According to GGA-PBEsol, Ga5AlP3As3 (Pmm2, no. 25) (+2% uniaxial strain along [001]) has a distance from Ga to its farthest first-shell neighbor of 2.443 Å and an average strain perpendicular to the loading direction of -0.601 %.
According to GGA-PBEsol, Ge2Si2C (R3m, no. 160) (-1% biaxial strain in the (0001) plane) has a density of states within about 0.2 eV of the Fermi energy of 0.175 states/eV per atom and an average of the two in-plane principal stresses (tension taken as positive) of -1.919 GPa.
Experiment gives Au (Fm-3m) a volume of 16.88 Å³/atom (293 K, diffraction). At the LDA level, Au (Fm-3m) shows a cell volume per atom of 17 Å^3/atom.
In the lab, Nd3CoGe2 (Pnma) shows a = 11.819, b = 4.254, c = 11.32 Å (polycrystal, 2 K, neutron powder diffraction, on the paper's own axes). At the GGA-PBE level, Nd3CoGe2 (Pnma, no. 62) shows a unit cell dimension a of 11.95 Å, a lattice parameter b of 4.242 Å and a cell length c of 11.56 Å.
At the HSE06@PBE level, K4ZnAs2 (R-3m) shows a theoretical E_gap of 1.4 eV.
According to GGA-PBEsol, AgAu4Sn (P-6m2, no. 187) has a calculated density of 15.41 g cm⁻³, a mean nearest-neighbour distance of 2.744 Å, a unit cell dimension a of 4.742 Å, a cell length c of 5.614 Å and a mean Sn-site bond distance (CN = 11) of 2.941 Å.
According to GGA-PBEsol, Ca2ZnF6 (Immm, no. 71) (remark: doubtful) has an orientationally averaged effective hole mass (harmonic average) of 4.253 m₀.
At the GGA-PBE level, alpha-cesium lead iodide (Pm-3m, no. 221) shows a theoretical E_gap of 1.4 eV.
At the r²SCAN level, SiSn (Iba2) shows a cell volume per atom of 25 Å^3/atom.
Experiment gives In0.5Al0.5N (alloy, wurtzite, P63mc) an optical gap of 2.56 eV (film, sputtered on sapphire, degenerate n-type 10^20-10^21 cm-3, Burstein-Moss shifted). According to r²SCAN, ordered In0.5Al0.5N (P3m1, no. 156) has a theoretical E_gap of 1.4 eV.
According to GGA-PBE, Pb2NCl (R-3m, no. 166) has a unit cell dimension a of 3.806 Å, a cell length c of 22.17 Å, a calculated density of 8.309 g cm⁻³, a mean nearest-neighbour distance of 2.746 Å, a d_min(Pb–first shell) of 2.599 Å and a distance from Pb to its farthest first-shell neighbor of 2.599 Å.
According to GGA-PBEsol, TeTiO4 (Cmmm, no. 65) has a cell volume per atom of 12 Å^3/atom.
Experiment gives InAs (F-43m) a volume of 27.79 Å³/atom (diffraction). According to GFN1-xTB (tight binding), wurtzite indium arsenide (P6_3mc, no. 186) has a cell volume per atom of 28 Å^3/atom.
At the r2SCAN+D3(BJ) level, HfPtSe4 (P2/m, no. 10) (+0.5% biaxial strain in the (100) plane) shows a distance from Hf to its farthest first-shell neighbor of 2.670 Å and an ε_⊥ (normal to the (100) plane) of -0.441 %.
At the PBE+D3(BJ) level, Ba2AuSbS4 (Pmmm, no. 47) (at 1.5 GPa) (remark: doubtful) shows a density of states within about 0.2 eV of the Fermi energy of 0.308 states/eV per atom.
According to GFN1-xTB (tight binding), WMoS2Se2 (Cm) (+2.4% uniaxial strain along [001]) has an orientationally averaged effective hole mass (harmonic average) of 0.862 m₀, an energy relative to the unstrained structure of 4.773 meV atom⁻¹ and a uniaxial stress (+ tensile, − compressive) of 3.440 GPa.
According to GGA-PBEsol, Ti2Nb3CrN6 (Cm, no. 8) has a magnetization M of 0.2 μ_B/atom.
At the PET-OMAD-S (machine-learned potential) level, ordered In0.5Sc0.5N (P3m1, no. 156) shows an incompressibility of 139 GPa.
According to SCAN, ScNbO4 (P-4m2) (remark: doubtful: it includes the strain energy of another functional's geometry) has a formation energy per atom of -3.3 eV/atom.
At the MACE-MPA-0 (machine-learned potential) level, SrPbTi2O6 (P4/mmm, no. 123) shows a cell volume per atom of 12 Å^3/atom.
According to LDA, body-centered cubic niobium has a density of states within about 0.2 eV of the Fermi energy of 1.474 states/eV per atom and a Fermi velocity averaged over the Fermi surface of 5.758 10⁵ m/s.
According to rVV10, NbWS4 (P-6m2, no. 187) (on the lattice of NbWSe4) has an incompressibility of 23 GPa.
According to r²SCAN, ordered Sn0.5Si0.5C (P-6m2, no. 187) has an effective mass of electrons of 0.34 m₀.
At the r²SCAN level, a freestanding sheet of V3Se4S2 (remark: doubtful) shows a WF of 5.2 eV.